Computed values

| formula | symmetry | case | expt. | theory | computed smallest direct gap [eV] |
|---|---|---|---|---|---|
| beta-MgCl$_{2}$ | - | 2D sheet, 4 layers | bulk MgCl2 (R-3m): band gap = 9.2 eV | HSE06@PBE | 7.042 |
| ordered W$_{0.5}$Mo$_{0.5}$O$_{2}$ | Cm | 2D sheet, 1 layer | - | LDA | 1.698 |
| SnTe | R-3m | 2D sheet, 1 layer | SnTe (ferroelectric distorted rock salt, 1 unit cell thick, Fm-3m): band gap = 1.5 eV (few layers, film, 0.63 nm, (001) face, 4.7 K, scanning tunneling spectroscopy) | PBEsol | 0.858 |
| SnO$_{2}$ | P3$_{1}$21 | - | SnO2 (P42/mnm): band gap = 3.6 eV (300 K, optical) | HSE06@PBE | 3.291 |